Computed values

| compound | space group | method | volume [Å3/atom] | lab value |
|---|---|---|---|---|
| Hf2Zr4TiNbO16 | Imm2 | PBEsol | 12.2 | - |
| WO2 | P2_1/c | PBE | 10.2 | volume 11.09 Å³/atom (diffraction) |
| ThIr3B2 | P6/mmm | PET-MAD-S 1.6 (machine-learned potential) | 13.9 | volume 13.84 Å³/atom (diffraction) |
| In6Se5S | Cm | PBE+D3(BJ) | 28.8 | - |
| ZrO2 | P42/nmc | PET-OMat-S (machine-learned potential) | 11.6 | volume 11.13 Å³/atom (diffraction) |
| Sb2Te3 | R-3m | PET-OMAD-S+D3(BJ) (machine-learned potential) | 29.6 | volume 31.97 Å³/atom (302 K, diffraction) |
| Sr2HfZrO6 | P4/mmm | PBE+D3(BJ) | 14.2 | - |
| Ca3Ag3P2As | P-62m | WC | 19.9 | - |
| GaBiO3 | R3c | MACE-MPA-0 (machine-learned potential) | 12.6 | - |
| Cu6AlBi | P-6m2 | r²SCAN | 13.9 | - |
| WCrN2 | P3m1 | PET-OMat-S (machine-learned potential) | 9.4 | - |
| Sc2Sb2S3Te3 | Cm | PBE+D3(BJ) | 26.3 | - |